First-principles data

[PBE+D3(BJ)] Au5HBr4 (I4/mmm, tetragonal): V/N = 26.7 Å³/atom
[DFT-LDA] Ge8SSe7 (Cm, monoclinic), -1.5% uniaxial strain along [010]: effective mass of electrons = 0.23 m₀
[GGA-PBEsol] HfO2 (P42/nmc) (remark: doubtful): ⟨d_NN⟩ = 2.057 Å, shortest O–X distance (X in the first shell) = 2.057 Å, longest O bond length in the first coordination shell = 2.057 Å
[r²SCAN] CsO3Cl (Pnma, orthorhombic) (remark: doubtful: it includes the strain energy of another functional's geometry): formation enthalpy = -0.83 eV/atom; vs measured: CsO3Cl (R3m): formation enthalpy = -94.6 kcal/mol (298 K)
[GGA-PBEsol] Ga3AlP4 (Amm2, orthorhombic), at 6 GPa: hole eff. mass (directional harmonic avg.) = 0.253 m₀
[rev-vdW-DF2] ZrTiMoSi6 (P2, monoclinic): electronic DOS in a window of about ±0.2 eV centered on the Fermi energy = 0.269 states/eV per atom
[PET-OMAD-S (machine-learned potential)] Ga3NPAs (P3m1, trigonal) (remark: without LO-TO splitting): maximum zone-center phonon frequency (no LO-TO splitting) = 551 cm-1
[PBE+D3(BJ)] HfZr3S2Se6 (Pm, monoclinic): formation enthalpy = -1.42 eV/atom
[rev-vdW-DF2] GeSi4C4Sn (P3m1, trigonal): formation enthalpy = -0.07 eV/atom
[PBE+D3(BJ)] WMo3Se8 (Imm2): formation enthalpy = -0.65 eV/atom
[SevenNet-0 (machine-learned potential)] alpha-gallia (R-3c, rhombohedral): V/N = 10.1 Å³/atom; vs measured: Ga2O3 (C2/m): volume = 10.44 Å³/atom (273 K, diffraction)
[PBE+D3(BJ)] NbTa2MoS8 (P-6m2): V/N = 18.5 Å³/atom
[PBE0] wurtzite aluminium antimonide (P63mc, hexagonal): theoretical lowest direct band-gap energy E_dir = 2.255 eV; vs measured: AlSb (phase not stated): smallest direct gap = 2.38 eV (25 K)
[r²SCAN] NiHfO3 (R-3, rhombohedral): largest local magnetic moment (spin contribution) = 1.671 μB
[revPBE] Al2PAs (R3m, rhombohedral): hole eff. mass (directional harmonic avg.) = 0.296 m₀
[PET-MAD-S 1.6 (machine-learned potential)] Nb3AlC2 (P63/mmc, hexagonal): formation enthalpy = -0.67 eV/atom
[GGA-PBEsol] Pb2BiTaO6 (Amm2, orthorhombic), -2.25% biaxial strain in the (001) plane: energy relative to the unstrained structure = 7.025 meV/atom, average in-plane stress (σ_xx + σ_yy)/2 (tensile > 0) = -2.978 GPa
[PET-OMAD-S (machine-learned potential)] In3GaAs4 (P-43m, cubic), on the lattice of In3GaSb4: lowest zone-center optical phonon frequency (negative if imaginary) = 59.74 cm-1
[SevenNet-l3i5 (machine-learned potential)] KBiHf2O6 (Amm2, orthorhombic): V/N = 14.4 Å³/atom
[LDA (VWN)] tungsten semicarbide (Pnnm, orthorhombic) (remark: doubtful: it includes the strain energy of another functional's geometry): energy difference ΔE with respect to the P-31m phase = -11.50 meV/atom
[SevenNet-l3i5 (machine-learned potential)] Mo2GeC (P3m1, trigonal) (remark: doubtful: it relaxed to a cell whose proportions differ from the given one's by over 8%): V/N = 16.4 Å³/atom
[CHGNet 0.3.0 (machine-learned potential)] In2Ga3P2As3 (Imm2, orthorhombic): V/N = 24.6 Å³/atom
[GGA-PBE] Pb2ZrSnO6 (P4/mmm, tetragonal): effective mass of electrons = 0.26 m₀
[GGA-PBEsol] B2 NiGa (Pm-3m, cubic): electronic DOS in a window of about ±0.2 eV centered on the Fermi energy = 0.425 states/eV per atom, average band velocity magnitude at E_F = 7.336 10⁵ m/s, unscreened plasma energy averaged over polarisation directions = 7.272 eV, (ρλ)_avg over directions = 7.070 10⁻¹⁶ Ω m²
[GGA-PBEsol] PbGe9 (Imm2, orthorhombic) (remark: doubtful): electronic DOS in a window of about ±0.2 eV centered on the Fermi energy = 0.061 states/eV per atom
[GGA-PBE] SnSi5C6 (P3m1, trigonal), +2% uniaxial strain along [0001], other dimensions held: theoretical lowest direct band-gap energy E_dir = 2.120 eV
[DFT-LDA] thallium bismuth disulfide (R-3m, rhombohedral), -2.4% uniaxial strain along [11-20]: V/N = 25.2 Å³/atom; vs measured: unstrained TlBiS2 (R-3m): volume = 26.59 Å³/atom (295 K, diffraction)
[PBE+U] Fe2MnAsO6 (R3, rhombohedral): formation enthalpy = -1.73 eV/atom
[GGA-PBEsol] scandium orthotantalate (Pmn21, orthorhombic): effective mass of electrons = 0.87 m₀
[GGA-PBEsol] KMoS2 (P-1, triclinic), -1% uniaxial strain along [100]: energy relative to the unstrained structure = 0.939 meV/atom, longitudinal stress in uniaxial tension (+) or compression (−) = -1.397 GPa
[rev-vdW-DF2] cubic SrSnO3 (Pm-3m): Voigt-Reuss-Hill Poisson ratio ν_VRH = 0.225, isotropic aggregate V_P = 6.488 km/s, transverse elastic wave velocity in the polycrystal = 3.864 km/s, Debye temperature from elastic wave velocities = 528.4 K
[GFN1-xTB (tight binding)] h-boron nitride, at 4.5 GPa (remark: doubtful): hole eff. mass (directional harmonic avg.) = 1.281 m₀